## BaBF5 in Pmn21, (100) surface, 7.4 Å film
PET-MAD-S 1.6 (machine-learned potential) results
surface energy: 0.51 J/m²

## Li₂CaMgCl₆ in R3, No. 146, Cu on the Ca site, 1 in 4
PBEsol results
net spin moment of the cell: 1 μB
largest spin moment on one atom: 0.536 μB

## YFeSi in P4/nmm, No. 129, (100) surface, 12.0 Å film
AM05 results
magnetic moment: 0.22 μB per atom

## Ca2MgSbBi in Cmc21, (100) surface, 9.4 Å film
PBEsol results
surface energy: 0.83 J/m²

## CdZn₅O₆ in C222, No. 21, F on the O site (next to 1 Cd and 3 Zn), 1 in 12
r2SCAN results
lattice constant a: 4.671 Å
lattice constant b: 13.98 Å
lattice constant c: 4.673 Å
mean distance from the doped site to its 4 nearest neighbours: 2.200 Å
change in volume per atom: 2.108 %

## TiCo₄Ge₆ in I-42m, No. 121
r2SCAN results
formation energy: -0.13 eV per atom

## YAlGeO₅ in Pbam, No. 55, Bi on the Ge site, 1 in 4
BLYP results
remark: doubtful: it includes the strain energy of another functional's geometry
substitution energy: 3.73 eV

## HfPTe in C2/m, No. 12
r2SCAN results
density of states within about 0.4 eV of the Fermi level: 0.141 states/eV per atom

## MgScCu2Ga2 in P-3m1, neutral Mg-on-Cu antisite, 36-atom cell, from the pure elements
SevenNet-l3i5 (machine-learned potential) results
formation energy: 0.47 eV

## ZrAlMoN₃ in I4mm, No. 107, (110) surface, 4.3 Å film
LDA results
theoretical band gap: 0.00 eV

## WTiMo2Te8 in P1, neutral Ti-on-Mo antisite (site 1 of 2), 24-atom cell
HSE06 results
density of states within about 0.4 eV of the Fermi level: 0.417 states/eV per atom

## V2Al3, (100) film, about 9 Å thick ({310} on the underlying cubic axes), with Sn for the outermost Al
PBEsol results
work function: 4.01 eV

## SrTe (strontium telluride) in P6₃/mmc, No. 194, (10-10) surface, 11.9 Å film
sX-LDA results
electron affinity: 3.42 eV
expt.: SrTe (Fm-3m): electron affinity = 2.4 eV (temperature dependence of conductivity and thermionic emission)

## BaWN₃ in C2/m, No. 12
r2SCAN results
formation energy: -0.79 eV per atom

## Ru₄Cu₃Al₇ in P4/mmm, No. 123
HSE06 results
formation energy: -0.69 eV per atom

## NiSbAs in Pmn2₁, No. 31, (100) surface, 9.3 Å film
HSE03+SOC results
work function: 4.79 eV

## AlBN₂ in P-4m2, No. 115, neutral vacant N site (next to 4 B), 32-atom cell
r2SCAN results
mean outward shift of the defect site's first shell of neighbours: 0.214 Å
largest shift of a host atom: 0.215 Å

## SrS₃ (strontium trisulfide), (100)-oriented film, about 13 Å thick, with O for the outermost S
BEEF-vdW results
remark: doubtful: the cells may differ in a second way, such as a distortion that only some of them made, so their differences needn't come from the stated change
electron affinity: 3.37 eV

## tetragonal perovskite SRO in I4/mcm, No. 140, Ni on the Ru site, 1 in 8
r2SCAN results
lattice constant a: 5.505 Å
lattice constant c: 7.984 Å
mean distance from the doped site to its 6 nearest neighbours: 2.019 Å
change in volume per atom: -0.286 %

## NbPt₆Ni₂ in C2/m, No. 12, (100) surface, 11.0 Å film
HSE06 results
theoretical band gap: 0.00 eV

## HfZrNbS₆ in P312, No. 149
rVV10 results
elastic constant C33: 49.28 GPa
elastic constant C44: 11.99 GPa
Poisson's ratio (Hill average): 0.235

## Li₅ReN₄ in Pmmn, No. 59, (010) surface, 13.4 Å film
HSE06 results
electron affinity: 1.36 eV

## ZrAg₂ in I4/mmm, No. 139, (100) surface, 5.3 Å film
HSEsol results
theoretical band gap: 0.00 eV

## ordered TaWS₁.₅Se₂.₅ in P3m1, No. 156, neutral S-on-W antisite defect (site 2 of 2), 36-atom cell
optB88-vdW results
density of states within about 0.4 eV of the Fermi level: 0.423 states/eV per atom

## TiW₂ in I4/mmm, No. 139, (001) surface, 14.2 Å film
MVS results
work function: 4.02 eV

## MgCrAlO4 in Imma
PBEsol results
formation energy: -2.41 eV per atom

## PbTi₃O₇ in P2₁/m, No. 11, Sb on the Pb site, 1 in 4
r2SCAN+rVV10 results
substitution energy: 1.24 eV

## CaIr₂Sn₂ in P4/nmm, No. 129, (110) surface, 6.5 Å film
PET-MAD-S 1.6 (machine-learned potential) results
surface energy: 1.18 J/m²

## Ba2Cu2HfS5 in C2/m
r2SCAN results
hole mass (harmonic mean over directions): 0.627 m_e

## Sr₂Zn₃InAl₄ in P-4m2, No. 115, neutral vacant Al site (site 2 of 3), 30-atom cell, from the pure elements
r2SCAN results
formation energy: 1.55 eV

## GeGa2O4 in Ama2, Cd substituting for Ga, 1 in 12
DD-r2SCANH results
remark: doubtful
theoretical widest gap near the Fermi level: 3.368 eV

## spinel Sc₂ZnO₄, Ga on the Zn site, 1 in 4
r2SCAN+D3(BJ)-ATM results
theoretical widest gap near the Fermi level: 3.446 eV
theoretical gap between filled and empty levels: 0.000 eV